monoclinic CdH2O2
functional: SevenNet-l3i5 (machine-learned potential)
volume: 10 Å³/atom
observed: volume = 9.85 Å³/atom (diffraction)

wurtzite ZnS (space group P63mc)
functional: PET-MAD-S 1.6 (machine-learned potential)
volume: 20 Å³/atom
observed: volume = 19.81 Å³/atom (diffraction)

AsPtRh (space group F-43m)
functional: r2SCAN
volume: 16 Å³/atom

stibnite antimony trisulfide
functional: PET-OMat-S+D3(BJ) (machine-learned potential)
volume: 23 Å³/atom
observed: volume = 24.41 Å³/atom (diffraction)

Ag3ScSr2 (space group P4/mmm)
functional: HSE06
volume: 27 Å³/atom

indium bismuthide (space group P4/nmm)
functional: PET-OMat-S (machine-learned potential)
volume: 31 Å³/atom
observed: volume = 29.88 Å³/atom (diffraction)

C5Si2Sn (space group I-4)
functional: rev-vdW-DF2
volume: 10 Å³/atom

InAl6P6As (space group R3m)
functional: PBEsol
volume: 21 Å³/atom

Cu3RbS2 (space group C2/m)
functional: PET-OMat-S (machine-learned potential)
volume: 19 Å³/atom

CrB-type vanadium monoboride (space group Cmcm), -1.6% uniaxial strain parallel to [010]
functional: PET-OMAD-S (machine-learned potential)
volume: 9 Å³/atom
observed: unstrained VB (Cmcm): volume = 9.43 Å³/atom (diffraction)

HfLi (space group P4/nmm)
functional: HSE06
volume: 21 Å³/atom

LiTiPdTl (space group F-43m)
functional: PET-OMAD-S (machine-learned potential)
volume: 16 Å³/atom